DFT results

Ga6AlAsSb6 (R3m), at 4 GPa by PBEsol => atomic volume 26 Å³ per atom
LuAuSi (P-6m2, #187) by r²SCAN => atomic volume 19 Å³ per atom; vs measured: volume = 18.79 Å³/atom (diffraction)
tetragonal LaVO4 (I41/amd) by PBEsol => atomic volume 15 Å³ per atom; vs measured: LaVO4 (P21/c): volume = 13.90 Å³/atom (293 K, diffraction)
BeSn$_{2}$ZnTe$_{4}$ (C2/m, #12) by PBEsol => atomic volume 25 Å³ per atom
Zr$_{2}$CrAu (P4/mmm, #123) by PBEsol => atomic volume 18 Å³ per atom
Cd2HgZnS4 (Pm), Pm order with 46% unlike pairs by r²SCAN => atomic volume 24 Å³ per atom
monoclinic tetrabromomethane (C2/c, #15) by r2SCAN+D3(BJ) => atomic volume 30 Å³ per atom; vs measured: volume = 31.88 Å³/atom (diffraction)
Ir$_{3}$Ag$_{4}$Cu (P2/m, #10) by SevenNet-0 (machine-learned potential) => atomic volume 16 Å³ per atom
Ir$_{2}$Sb$_{3}$N (P2$_{1}$, #4) by PBEsol => atomic volume 21 Å³ per atom
Cr$_{2}$W$_{5}$ (C2/m, #12), +2.4% equibiaxial strain in (010) by PBEsol => atomic volume 15 Å³ per atom
Ce$_{3}$FeIn (Pm-3m, #221) by PBEsol => atomic volume 25 Å³ per atom
SrSiF6 (R-3) by SevenNet-0 (machine-learned potential) => atomic volume 16 Å³ per atom
strontium zirconium selenide (Pnma, #62), uniaxial strain ∥ [001]: -0.5% by MACE-MPA-0 (machine-learned potential) => atomic volume 27 Å³ per atom
Sc$_{5}$Ga$_{4}$ (C2/m, #12) by GAM => atomic volume 20 Å³ per atom
V$_{7}$Cu (I4/mmm, #139) by r²SCAN => atomic volume 13 Å³ per atom
Ti5Pb3 (P63/mcm) by PBEsol => atomic volume 19 Å³ per atom
SrCd$_{2}$Br$_{6}$ (C2/m, #12) by LDA => atomic volume 31 Å³ per atom
tin(II) oxide (Pmn2$_{1}$, #31), -1% equibiaxial strain in (100) by rev-vdW-DF2 => atomic volume 19 Å³ per atom; vs measured: unstrained SnO (P4/nmm): volume = 17.48 Å³/atom (diffraction)
TaSi2 (Pnma) by LDA => atomic volume 15 Å³ per atom; vs measured: TaSi2 (P6422): volume = 14.47 Å³/atom (diffraction)
ScHfPb (P4/nmm, #129) by PET-MAD-S 1.6 (machine-learned potential) => atomic volume 24 Å³ per atom
C$_{6}$H$_{18}$Cr$_{2}$N$_{12}$ (R-3, #148), under an applied pressure of 4 GPa by rVV10 => atomic volume 9 Å³ per atom
NiB$_{4}$ (R-3m, #166), +0.8% equibiaxial strain in (0001) by OFR2 => atomic volume 7 Å³ per atom
orthorhombic copper germanium selenide (Imm2, #44) by AM05 => atomic volume 22 Å³ per atom; vs measured: Cu2GeSe3 (Cc): volume = 21.48 Å³/atom (293 K, diffraction)
ZnPbSn$_{4}$N$_{2}$ (P-6m2, #187) by r2SCAN+rVV10 => atomic volume 20 Å³ per atom